Computed values

crystal	space group	system	theory	remark	result	measured
CsYHgSe$_3$	Cmcm	after r2SCAN+rVV10 structural relaxation	DD-RSH-CAM with spin-orbit coupling	-	calculated minimum direct band gap 2.85 eV	band gap = 2.54 eV (single crystal, (001) face, single-crystal optical absorption)
cyanospinel potassium zinc cyanide	-	-	r2SCAN+rVV10	-	volume 21.7 Å³ per atom	volume = 22.41 Å³/atom (diffraction)
foordite (tin niobate)	-	-	MS2	-	lattice parameter along the a axis 17.146 Å; b-axis lattice constant 4.887 Å; lattice parameter c 5.588 Å; β angle 91.47 °	SnNb2O6 (C2/c): a = 17.12 Å (film, 20 nm, X-ray diffraction, on the paper's own axes)
zirconium trichloride	P6$_3$/mcm	-	optB86b-vdW	-	enthalpy of formation -1.98 eV atom⁻¹	ZrCl3 (trigonal, P-3m1): formation enthalpy = -714.2 kJ/mol (298 K)
L12 ErPt$_3$	-	-	PBEsol	-	enthalpy of formation -1.06 eV atom⁻¹	formation enthalpy = -374.4 kJ/mol (powder, direct synthesis calorimetry)
willemite-type zinc germanate	-	-	r²SCAN	-	volume 13.3 Å³ per atom	volume = 13.41 Å³/atom (diffraction)
Ni3Sn-type lanthanum trialuminide	-	-	r²SCAN	-	volume 22.4 Å³ per atom	-
Mg7Si4O14(OH)2	C2	-	vdW-DF-cx	-	aggregate shear modulus 88.8 GPa; tensile modulus (isotropic) 219 GPa; aggregate Poisson's ratio 0.233	-
manganese(II) tungstate	P2/c	-	r2SCAN+D3	D3 may have made this false; without LO-TO splitting	top zone-centre optical mode 844 cm⁻¹	highest zone-centre phonon = 885 cm⁻¹ (wolframite, highest Raman-active mode (Ag); infrared modes not listed, Raman spectroscopy)
cyanospinel mercuric potassium cyanide	-	-	r2SCAN, corrected for spin-orbit coupling	-	calculated minimum direct band gap 6.39 eV	-
B19 TiPt	Pmma	-	rev-vdW-DF2	-	total magnetic moment per atom 0.00 Bohr magnetons per atom	-
holmium orthophosphate	I4$_1$/amd	-	AM05	without LO-TO splitting	top zone-centre optical mode 1044 cm⁻¹	highest zone-centre phonon = 1057 cm⁻¹ (Raman)
europium diselenide	I4/mcm	-	HSEsol	-	calculated band gap 0.62 eV	-
blue gold (AuIn$_2$)	-	-	revPBE+D3	-	aggregate shear modulus 20.2 GPa; tensile modulus (isotropic) 54.9 GPa; aggregate Poisson's ratio 0.359; elastic stiffness constant C$_{11}$ 88.6 GPa; elastic stiffness constant C$_{12}$ 53.3 GPa; elastic stiffness constant C$_{13}$ 53.3 GPa	-
olivine lithium magnesium phosphate	-	-	HSEsol	of the electrons alone, at long wavelengths	refractive index (RI) 1.60; birefringence 0.0183	-
hexagonal rhenium diboride	-	-	r2SCAN+D4	-	volume 9.0 Å³ per atom	volume = 9.08 Å³/atom (diffraction)
K$_2$Mn(SO$_4$)$_2$·2H$_2$O	P-1	-	HSE06	-	enthalpy of formation -1.61 eV atom⁻¹	K2Mn(SO4)2(H2O)2 (phase not stated): formation enthalpy = -743.7 kcal/mol, or -1.697 eV/atom (298 K)
cotunnite-type lead(II) bromide	-	-	r2SCAN0	-	calculated minimum direct band gap 5.13 eV	optical gap = 3.93 eV (8 K, two-photon excitation spectroscopy)
olivine lithium nickel phosphate	-	-	optB86b-vdW	-	enthalpy of formation -1.97 eV atom⁻¹	-
D022 VNi$_3$	-	-	r2SCAN+D4	-	enthalpy of formation -0.23 eV atom⁻¹	-
rhombohedral perovskite cesium germanium triiodide	-	after r2SCAN+rVV10 structural relaxation	DD-r2SCANH with spin-orbit coupling	-	calculated band gap 1.18 eV	band gap = 1.6 eV
cubic iron germanide	-	-	optB86b-vdW	-	volume 12.4 Å³ per atom	volume = 12.89 Å³/atom (diffraction)
Pr$_3$Ga$_3$Ge$_2$O$_{10}$S$_3$	P-62c	-	HSEsol	4f levels left out	calculated band gap 4.58 eV	-
H-form tetraphosphorus decaoxide	-	-	PBE0	-	volume 18.3 Å³ per atom	volume = 14.59 Å³/atom (diffraction)